Simulation summary

[PBEsol] tetragonal Na9O3(PO4) (space group P-4m2), (100) facet, a different cut (remark: perhaps lowered by a distortion): specific surface energy = 0.13 J/m2
[r2SCAN] tetragonal Mn2Os3Si (space group I4/mmm): E_form = -0.24 eV per atom
[r2SCAN] monoclinic Pd3Zn23 (space group Pm): bulk modulus B_0 = 107 GPa
[r2SCAN] orthorhombic BaY4Au4 (space group Immm): D_calc = 8.48 g/cm³, energy relative to competing phases = 72 meV atom⁻¹, cohesive energy = 4.36 eV per atom, N(E_F) = 0.95 per eV per atom
[r2SCAN] hexagonal Y3Ni2Si2I (space group P63/mmc): magnetization M = 0.00 Bohr magnetons per atom
[HSEsol] monoclinic Pb7PdAl16Se16S16 (space group P2): E_form = -0.97 eV per atom
[r2SCAN] cubic FeCoAlSi (space group F-43m): bulk modulus B_0 = 215 GPa
[r2SCAN] tetragonal CaRh4As2 (space group P42/mnm): mean atomic volume = 16.2 Å^3/atom
[r2SCAN] tetragonal Ti2RuIr (space group P4/mmm): D_calc = 11.04 g/cm³, energy relative to competing phases = 31 meV atom⁻¹, cohesive energy = 6.57 eV per atom, N(E_F) = 0.67 per eV per atom
[r2SCAN] trigonal KNa2Cu2AgP2 (space group P-3m1): E_form = -0.41 eV per atom
[r2SCAN] tetragonal CsTa8Ga2Sb4 (space group P4/mmm): bulk modulus B_0 = 61 GPa
[HSE06] rock-salt CaS (space group Fm-3m): calculated direct band gap = 4.32 eV [experimental value: smallest direct gap 5.34 eV (NaCl structure, 2 K, at X)]
[r2SCAN] B2 ZrCo(221) slab (space group Pm-3m): specific surface energy = 2.21 J/m2
[r2SCAN+U] Ni4Nb2O9 (space group Pbcn): mean atomic volume = 10.6 Å^3/atom [experimental value: volume 10.57 Å³/atom (diffraction)]
[r2SCAN+rVV10] tetragonal InAlSe2 (space group I4/mcm): magnetization M = 0.00 Bohr magnetons per atom
[r2SCAN+rVV10] trigonal Na2Pd2In (space group P-3m1): magnetization M = 0.00 Bohr magnetons per atom
[r2SCAN] Hf3Ge4SbTe (space group Cmcm): E_form = -0.57 eV per atom
[r2SCAN] half-Heusler VCoGe: mean atomic volume = 13.6 Å^3/atom
[PBEsol] orthorhombic SnSiO4 (space group Cmcm): magnetization M = 0.00 Bohr magnetons per atom
[r2SCAN+rVV10] tetragonal ThZrBi (space group P4/nmm): calculated electronic band gap = 0.00 eV
[r2SCAN] tetragonal PtCuZn2 (space group I4/mmm): shear modulus μ = 47 GPa, modulus of elasticity = 128 GPa
[r2SCAN+rVV10] orthorhombic Zn4Ga7O4N7HF(010) slab (space group Pmn21): electron affinity (semilocal DFT) = 5.85 eV, E_vac − E_VBM (semilocal DFT) = 7.41 eV
[r2SCAN] orthorhombic CaLaRuSn (space group Pnma): magnetization M = 0.00 Bohr magnetons per atom
[r2SCAN] NaBa4Lu3H6O6 (space group R-3c): D_calc = 6.34 g/cm³, energy relative to competing phases = 35 meV atom⁻¹, cohesive energy = 4.78 eV per atom
[r2SCAN+rVV10] monoclinic TlGd4Al3Nb2O16 (space group P21/c): D_calc = 7.25 g/cm³, energy relative to competing phases = 27 meV atom⁻¹, cohesive energy = 6.80 eV per atom
[r2SCAN] higher manganese silicide Mn4Si7: mean atomic volume = 11.7 Å^3/atom [experimental value: volume 12.16 Å³/atom (diffraction)]
[r2SCAN] triclinic BeGeSi29N40(10-1) slab (space group P1) (remark: may be polar): specific surface energy = 2.55 J/m2
[r2SCAN] orthorhombic Ru3Nb5O16 (space group Cmm2) (remark: the magnetic order is undecided): magnetization M = 0.04 Bohr magnetons per atom
[PBE0] trigonal SrHfTeO6 (space group P312): calculated direct band gap = 5.59 eV, calculated band gap including spin-orbit coupling = 5.45 eV, D_calc = 6.11 g/cm³
[r2SCAN] monoclinic Ni2Pd6Au3ZnAl6 (space group Cm): shear modulus μ = 45 GPa, modulus of elasticity = 124 GPa
[HSE06] monoclinic VO2Br (space group P21/m): calculated direct band gap = 2.58 eV, calculated band gap including spin-orbit coupling = 2.51 eV
[r2SCAN] CaPdGe3 (space group Pm-3n): D_calc = 6.30 g/cm³, cohesive energy = 4.00 eV per atom, N(E_F) = 0.247 per eV per atom